BEEF-vdW run on AgTaCl6 (R-3), +1.5% biaxial strain in the (0001) plane (remark: without LO-TO splitting) finished: top optical phonon = 356 cm-1
r²SCAN run on wurtzite cadmium telluride, at 8 GPa finished: volume = 30.6 Å³/atom; vs observed: CdTe (F-43m) at ambient pressure: volume = 34.01 Å³/atom (diffraction)
r²SCANh run on CuPt-ordered In0.5Ga0.5P finished: calculated smallest direct gap = 1.587 eV; vs observed: band gap = 1.85 eV (CuPt-ordered, 298 K, ordered alloy, smallest gap observed)
HSE run on ordered Si0.4Ge0.6 (R-3m, No. 166) finished: calculated band gap = 0.91 eV; vs observed: Si0.4Ge0.6 (alloy, amorphous): optical gap = 1.53 eV (film, hydrogenated (about 10 at.% H), E04 gap (absorption 10^4 cm-1), photothermal deflection spectroscopy)